Computed values

GaIn2Ag3Te6 (space group C2); r²SCAN0; calculated band gap 1.53 eV
ZnSrCs2Br6 (space group Fm-3m); AM05+U; calculated band gap 3.09 eV
HfSSe (space group P3m1), (0001) in-plane biaxial strain of +2%, no out-of-plane cell relaxation; r²SCAN+D3(BJ); calculated band gap 0.96 eV
ZrCa2GeN4 (space group P2/m), pressure: 4 GPa; GW (G0W0@r²SCAN); calculated band gap 1.69 eV
Ge3S2Se (space group Cmcm); hybrid DFT (HSE06); calculated band gap 0.59 eV
GaAlN2 (space group Pmm2); hybrid DFT (HSE06); calculated band gap 3.91 eV
WMgS4 (space group P2/c), biaxial ε∥ = -3%, (100) plane; PBE0; calculated band gap 1.31 eV
Zn4Ni3Hf (space group I4/mmm); DFT (r2SCAN); calculated band gap 0.00 eV
YKO2 (space group P63/mmc); LAK; calculated band gap 4.74 eV
Ga2SbBi (space group I-42d); DFT-LDA; calculated band gap 0.00 eV
AgAlO2 (space group P63/mmc), +2.25% uniaxial strain along [1-100], other dimensions held; DFT (PBEsol); calculated band gap 1.49 eV [experiment: unstrained AgAlO2 (Pna21): band gap = 2.95 eV (powder)]
CaNaRb2F6 (space group Fm-3m), pressure: 6 GPa; HISS (remark: doubtful: a missing or small moment may come from starting with too little spin, or none); calculated band gap 0.00 eV